DFT results

DFT-PBEsol run on CuHfTiP3 (Pmm2) finished: mean atomic volume = 15.0 Å3/atom
DFT-PBE run on PdPb₂ (I4/mcm, no. 140) finished: mean atomic volume = 25.1 Å3/atom [measured: volume = 22.95 Å³/atom (diffraction)]
SevenNet-l3i5 (machine-learned potential) run on Li₂TaNbO₆ (R3, no. 146) finished: mean atomic volume = 11.7 Å3/atom
DFT-PBE run on ordered In₀.₂Ga₀.₈As (Imm2, no. 44) finished: mean atomic volume = 24.9 Å3/atom
PET-OMat-S (machine-learned potential) run on InGaAsP (Cm), -3% biaxial strain in the (010) plane finished: mean atomic volume = 24.2 Å3/atom
PET-OMAD-S (machine-learned potential) run on Cs₂TiCl₄Br₂ (Imm2, no. 44) finished: mean atomic volume = 30.8 Å3/atom
rSCAN run on SbFeO₃ (P4mm, no. 99) (remark: not the ground state) finished: mean atomic volume = 12.8 Å3/atom
PBE+D3(BJ) run on TaIrS4 (Pmn21), -0.8% biaxial strain in the (001) plane finished: mean atomic volume = 18.4 Å3/atom